Computed values

LiSrSb (P4/nmm); DFT-LDA; cell volume per atom 26 Å³ per atom; vs expt.: LiSrSb (Pnma): volume = 27.29 Å³/atom (diffraction)
L12 Pt3Ag (Pm-3m); DFT-LDA; cell volume per atom 15 Å³ per atom; vs expt.: volume = 14.83 Å³/atom (diffraction)
Zr6CSb (R-3); HISS+SOC; cell volume per atom 21 Å³ per atom
Ba2AlAsO6 (Fm-3m); DFT (PBEsol); cell volume per atom 12 Å³ per atom
ordered Cd0.25Zn0.75Te (R3m), uniaxial strain ∥ [11-20]: +3%; bond-order (force field); cell volume per atom 29 Å³ per atom
Pd8B3C (P422); r2SCAN meta-GGA; cell volume per atom 12 Å³ per atom
Zr2SiGeO8 (I-4m2), (110) in-plane biaxial strain of -1%; rigid-ion Morse (force field); cell volume per atom 11 Å³ per atom
ZrSn3O8 (Pmmm); DFT (PBEsol); cell volume per atom 12 Å³ per atom
ScAlCO (P63mc), uniaxial strain ∥ [1-100]: -0.8%; DFT (PBEsol); cell volume per atom 11 Å³ per atom; vs expt.: unstrained ScAlCO (R-3m): volume = 11.55 Å³/atom (293 K, diffraction)
NaHf2N3 (P-3m1), +0.5% biaxial strain in the (0001) plane; vdW-DF3-opt2; cell volume per atom 13 Å³ per atom
Mo3S5Se (Cm); rVV10; cell volume per atom 19 Å³ per atom
SnGeO3 (R3m); MACE-MPA-0 (machine-learned potential); cell volume per atom 15 Å³ per atom
Al4AsSe3 (I4/mmm); DFT (PBEsol); cell volume per atom 19 Å³ per atom
In4Te3N (Pm-3m); r2SCAN meta-GGA; cell volume per atom 27 Å³ per atom
AgInI4 (I-4), at 3 GPa; r2SCAN+D3(BJ)+SOC; cell volume per atom 35 Å³ per atom
ordered NbAs0.25P0.75 (Pmm2), (001) in-plane biaxial strain of -4.5%; PET-MAD-S 1.6 (machine-learned potential); cell volume per atom 16 Å³ per atom